DFT results

Crystal & Space group & Case & Functional & Remark & Result & measured \\
\hline
CuO & P4₂/mmc, No. 131 & (101) facet, film 12.6 angstroms in thickness & PBEsol & - & surface energy γ 0.74 J/m^2 & - \\
Al₂GaAs₃ & I4̄m2, No. 119 & (100) facet, film 6.0 angstroms in thickness & HSE06 & - & computed band gap 0.85 eV & - \\
WMoN2 & Pmm2 & neutral H interstitial, 32-atom cell, from the pure elements & vdW-DF-cx & doubtful: it includes the strain energy of another functional's geometry & defect formation enthalpy ΔHf 1.40 eV & - \\
MgZn4Te5 & R3m & (11-20) surface, 4.3 Å film & WC & - & ionization potential (IP) 5.52 eV & - \\
InGa2AlP4 & Amm2 & neutral P-on-In antisite, 32-atom cell, from the pure elements & PBEsol & - & defect formation enthalpy ΔHf 2.08 eV & - \\
CoCu & P6̄m2, No. 187 & - & PBE & - & E_form 0.15 eV/atom & - \\
InGaO3 & R32 & Zn substituting for In, 25% Zn & BLYP & - & computed widest DOS gap near the Fermi level EF 1.826 eV; computed energy gap between occupied and unoccupied states 0.000 eV & undoped InGaO3 (β-Ga2O3 type, C2/m): band gap 3.3 eV (approximate) \\
Al₂AsSb & P3m1, No. 156 & Al_As⁰ (site 2 of 3), vs. pure elements, 48 atoms/cell & BLYP+D4 & doubtful: it includes the strain energy of another functional's geometry & defect formation enthalpy ΔHf 2.81 eV & - \\
bcc Rb & - & Ba_Rb, 1 out of 32 & PBE+D3(BJ) & - & N(E) within ~0.4 eV of EF 0.967 states/eV per atom & - \\
GeSiC₂ & R3m, No. 160 & (112̄0) facet, film 6.3 angstroms in thickness & PBEsol & - & computed band gap 0.00 eV & - \\
AuCuSn₂ & Pnnm, No. 58 & (010) facet, film 3.6 angstroms in thickness & LDA & - & N(E) within ~0.2 eV of EF 0.520 states/eV per atom & - \\
In2AlP2As & P3m1 & (11-20) surface, 4.1 Å film & RPBE & - & ionization potential (IP) 5.34 eV & - \\
ScAl₃N₄ & Cm, No. 8 & (010) facet, film 6.5 angstroms in thickness & LDA & doubtful: it includes the strain energy of another functional's geometry & surface energy γ 1.97 J/m^2 & - \\
W₃MoS₄Te₄ & P3m1, No. 156 & V_W⁰ (site 2 of 3), supercell of 36 atoms & PBE+D3(BJ) & doubtful & total magnetic moment per cell 0.104 μ_B; maximum spin magnetic moment on a single atom 0.013 μ_B & - \\
SrFe₂As₂ & I4/mmm, No. 139 & (100) facet, film 6.0 angstroms in thickness & r2SCAN & - & magnetic moment 1.09 μB/atom & - \\
Pt₄GeSi & C2/m, No. 12 & V_Ge⁰, vs. pure elements, 24 atoms/cell & PBEsol & - & defect formation enthalpy ΔHf 2.38 eV & - \\
beta-FeB & Pnma & (001) surface, 8.0 Å film & PW91 & - & computed band gap 0.00 eV & bulk FeB (Pnma): band gap 0 eV (a metal, no gap) \\
InGa2P2Sb & P3m1 & (11-20) surface, 6.1 Å film & revPBE & - & ionization potential (IP) 4.78 eV & - \\
Hf₂SSeTe₂ & Cm, No. 8 & nanosheet, number of layers: 1 & PBE+D3(BJ) & - & average nearest-neighbour interatomic distance 2.675 Å; thickness d from the bottommost to the topmost atom 3.783 Å; lattice parameter a 3.743 Å; b-axis length 6.565 Å & - \\
WO₃ & P1̄, No. 2 & V_O⁰ (site 1 of 12), 32-site supercell, μ_O at the O-rich limit & PBE & - & defect formation enthalpy ΔHf 4.13 eV & - \\
IrCo₅ & Cmmm, No. 65 & (010) facet, film 5.3 angstroms in thickness & PBEsol & - & magnetic moment 1.64 μB/atom & - \\
C54 TiGe₂ & Fddd, No. 70 & - & PBE & - & cell volume per atom 16.1 Å³/atom & volume 15.97 Å³/atom (diffraction) \\
SnHfS₃ & Pnma, No. 62 & (010) facet, film 5.5 angstroms in thickness & PET-MAD-S 1.6 (machine-learned potential) & - & surface energy γ 0.64 J/m^2 & - \\
polar orthorhombic ZrO₂ & - & F_O (3-fold site), 1 out of 16 & SevenNet-0 (machine-learned potential) & - & ΔE_sub 0.14 eV & - \\
Cr3Si-type Nb₃Pt & - & Nb_Pt⁰, 32-site supercell, μ_Nb at the Nb-rich limit & SevenNet-0 (machine-learned potential) & - & defect formation enthalpy ΔHf -0.39 eV & - \\
HfZrSi₂O₈ & I4̄m2, No. 119 & B_Si (site 2 of 2), 1 out of 8 & PBEsol & - & computed widest DOS gap near the Fermi level EF 4.444 eV; computed energy gap between occupied and unoccupied states 0.131 eV & - \\
Zn₂SeS & P4̄m2, No. 115 & V_Se⁰, supercell of 32 atoms & r2SCAN & - & average outward displacement of the defect's nearest neighbors -0.169 Å; maximum host-atom displacement 0.695 Å & - \\
ZrGeSi & F222, No. 22 & (110) facet, film 8.9 angstroms in thickness & r2SCAN & - & WF 3.96 eV & - \\
InGaN₂ & Pmn2₁, No. 31 & (100) facet, film 8.4 angstroms in thickness & RPBE & doubtful: it includes the strain energy of another functional's geometry & surface energy γ 1.16 J/m^2 & - \\
Ge2Si3 & C2/m & (001) surface, 16.0 Å film, hydrogen-capped & LDA & doubtful: it includes the strain energy of another functional's geometry & E_surf with the bulk solid and H₂ molecules as reference states 0.099 J/m^2 & - \\
Hf₃TiC₂N₂ & P4mm, No. 99 & (110) facet, film 11.4 angstroms in thickness & PBEsol & doubtful: it includes the strain energy of another functional's geometry & surface energy γ 1.68 J/m^2 & - \\
Ge₂Sb₂Te₅ & Cm, No. 8 & In_Ge (site 2 of 2), 1 out of 8 & PBEsol & - & computed energy gap between occupied and unoccupied states 0.000 eV & - \\